First-principles data

According to GGA-PBEsol, tetragonal SrAg4 in I4/mmm has a calculated energy band gap of 0.00 eV. At the r²SCAN level, rhombohedral KLi2P in R-3m shows a calculated energy band gap of 1.08 eV. According to RS-DDH, orthorhombic Rb2K3NaO2Te in Pmm2 has a calculated energy band gap of 2.66 eV. At the r²SCAN level, InGa3N4 in P-43m (-1% uniaxial strain along [110]) shows a calculated energy band gap of 1.33 eV. As measured, InGa3N4 (alloy, P63mc) has a band gap of 2.55 eV (film, 105 nm, 295 K, optical transmission).